Simulation summary

crystal, space group, system, experiment, theory, remark, result
Cd4 S1 Se3, "P4/mmm, No. 123", -, -, SCAN, doubtful: it includes the strain energy of another functional's geometry, E_form -0.59 eV/atom
Mo1 O6 W1, "P21/m, No. 11", -1.5% [001] uniaxial strain, -, PBE, -, elastic strain energy 1.560 meV atom⁻¹; applied uniaxial stress (σ > 0 for tension) -2.055 GPa
matlockite-type SrFCl, P4/nmm, "+3% uniaxial strain along [100], other dimensions held", -, PBE0@PBE, -, computed electronic band gap 8.14 eV
Au1 Fe1 Ni1 Pt1, "Pmmm, No. 47", with the lattice vectors of FePtPdNi, -, PBE, -, "mean nearest-neighbour (NN) spacing 2.657 Å; ⟨dNN⟩ (Au site, 12-fold coordination) 2.684 Å"
As4 Cr2 Ge3, "P63/mmc, No. 194", -, -, PBE, -, "computed k-mesh bandgap (can be wider than the actual bandgap, values under 0.1 eV given as 0) 0.00 eV"
Al1 Nb1 O4, "Cmmm, No. 65", -, -, r2SCAN, -, orientationally averaged effective hole mass (harmonic average) 1.679 m_0
rock-salt ZrN, Fm-3m, -2.4% uniaxial strain along [110], unstrained ZrN (Fm-3m): volume 11.99 Å³/atom (diffraction), optB88-vdW, -, cell volume per atom 12.0 Å3/atom
Co1 Ge1 Ni1 Si1, "P21, No. 4", +0.8% (001) biaxial strain, -, PBE, -, d_max from Ni to its first coordination shell 2.874 Å; perpendicular strain ε⊥ along the (001) normal -0.843 %
Mg3VRhO6, R-3c, -, -, r2SCAN, -, "computed k-mesh bandgap (can be wider than the actual bandgap, values under 0.1 eV given as 0) 0.57 eV"
Cu2CdSnO4, P312, +3% biaxial strain in the (10-10) plane, -, LDA, -, density of states within about 0.4 eV of the Fermi energy 0.199 states/eV per atom
Co1 Ge5 Y1, "P4/mmm, No. 123", -, -, PET-OMat-S (machine-learned potential), -, single-crystal elastic constant C44 18.74 GPa; polycrystalline Poisson's ratio ν (Hill average) 0.356; polycrystalline longitudinal sound velocity 4.157 km s⁻¹; transverse elastic wave velocity in the polycrystal 1.964 km s⁻¹; Debye characteristic temperature from elastic data 250.9 K
Cs2 Mn1 Te2, "Ibam, No. 72", "-4.5% [010] uniaxial strain, lateral dimensions fixed", -, PBEsol, -, magnetization M 1.00 μ_B/atom
Nb1 O8 Ta2 Ti1, "Immm, No. 71", at a pressure of 2 GPa, -, r2SCAN, -, computed electronic band gap 0.00 eV
O8 Ti3 Zr1, "C222, No. 21", -3% [001] uniaxial strain, -, GFN1-xTB (tight binding), doubtful, orientationally averaged effective hole mass (harmonic average) 3.670 m_0
CdMnCl4, -, "sheet, +3.6% biaxial strain in its plane", -, r2SCAN, -, ionization potential 7.02 eV
Hf3TiN4, R-3m, +1.6% biaxial strain in the (10-10) plane, -, PBE, -, cell length a 3.156 Å; lattice constant c 31.37 Å; density 11.62 g/cm^3; mean nearest-neighbour (NN) spacing 2.229 Å; smallest first-neighbour distance of hafnium 2.229 Å; d_max from Hf to its first coordination shell 2.285 Å
Ni1 O2, -, atomically thin sheet, -, SCAN, -, lowest q = 0 optical phonon frequency ν_opt (minus sign if imaginary) 543.1 1/cm
NiFe, R-3m, -, NiFe (P4/mmm): volume 11.49 Å³/atom (diffraction), vdW-DF2, -, cell volume per atom 12.3 Å3/atom
Cd1 Cl4 Zn1, "I-4, No. 82", -, -, PBE, -, cell volume per atom 30.8 Å3/atom
Cu2 O4 Sn1 Zn1, "P4mm, No. 99", -, -, PBE+D3(BJ), -, cell volume per atom 14.1 Å3/atom
S8 Sn1 Ti2 W1, "C2/m, No. 12", +2% [001] uniaxial strain, -, PET-MAD-S 1.6 (machine-learned potential), -, elastic strain energy 1.140 meV atom⁻¹; applied uniaxial stress (σ > 0 for tension) 0.877 GPa
C2 Fe1 Mn1 O6, "R-3, No. 148", -, -, PET-OMat-S (machine-learned potential), -, single-crystal elastic constant C44 37.95 GPa; polycrystalline Poisson's ratio ν (Hill average) 0.296; polycrystalline longitudinal sound velocity 6.697 km s⁻¹; transverse elastic wave velocity in the polycrystal 3.604 km s⁻¹; Debye characteristic temperature from elastic data 547.4 K
Bi2 Cr1 Mn1 Yb1, "P3m1, No. 156", +2% (0001) biaxial strain, -, PBE, -, cell length a 4.522 Å; lattice constant c 7.696 Å; density 8.505 g/cm^3; mean nearest-neighbour (NN) spacing 2.871 Å; smallest first-neighbour distance of bismuth 2.785 Å; d_max from Bi to its first coordination shell 2.844 Å
Ge1 O4 Si1, "Cmmm, No. 65", +1.5% [100] uniaxial strain, -, PBE, without LO-TO splitting, highest optical phonon frequency at Γ 835 1/cm
In1 N8 Sc6 Y1, "Cmmm, No. 65", +4.5% biaxial (001) strain at constant perpendicular cell length, -, PBE, -, mean nearest-neighbour (NN) spacing 2.330 Å; smallest first-neighbour distance of scandium 2.281 Å; d_max from Sc to its first coordination shell 2.409 Å
Ga4Al2N3As3, P3m1, -1% biaxial strain in the (0001) plane, -, LDA, -, computed electronic band gap 0.00 eV
As5SbSe4Te5, Cm, -, -, LDA, -, cell volume per atom 25.6 Å3/atom
As2 Ga3 Sb1, "P3m1, No. 156", -, -, PBE, -, lowest q = 0 optical phonon frequency ν_opt (minus sign if imaginary) 44.50 1/cm
Bi1 Na1 S2, "R-3m, No. 166", -, -, PBE, -, "density 5.034 g/cm^3; mean nearest-neighbour (NN) spacing 2.878 Å; cell length a 4.069 Å; lattice constant c 20.44 Å; ⟨dNN⟩ (Na site, 6-fold coordination) 2.952 Å"
FeCoNi2B4, Pm, -2.4% uniaxial strain along [100], -, PBE, -, d_max from B to its first coordination shell 1.812 Å; ⟨ε⊥⟩ 0.806 %
C2 Cr4 Ge1 Zn1, "P-6m2, No. 187", -, -, PBEsol, -, E_form -0.12 eV/atom
TaSiC2, P63mc, -, -, r2SCAN, -, density of states within about 0.2 eV of the Fermi energy 0.315 states/eV per atom